| Crystal | Symmetry | Theory | Remark | Result | observed |
|---|---|---|---|---|---|
| Hg2Be3S4Se | I-4m2 | GGA-PBEsol | - | m_h* (harmonic average over directions) 0.334 mₑ; Hill shear modulus 35.00 GPa; Hill-averaged Young's modulus 91.16 GPa; elastic tensor component C11 125.8 GPa; elastic tensor component C12 35.07 GPa | - |
| HfTi5C4 | P3m1 | GGA-PBEsol | - | lowest Γ-point phonon frequency excluding acoustic modes (imaginary reported as negative) -36.22 cm-1 | - |
| La2CuO4 | Cmce | SevenNet-0 (machine-learned potential) | - | mean atomic volume 14.0 Å³/atom | volume = 13.63 Å³/atom (diffraction) |
| SbNO2H6 | Cmmm, #65 | r2SCAN meta-GGA | doubtful: it includes the strain energy of another functional's geometry | ΔE_f 0.59 eV atom⁻¹ | - |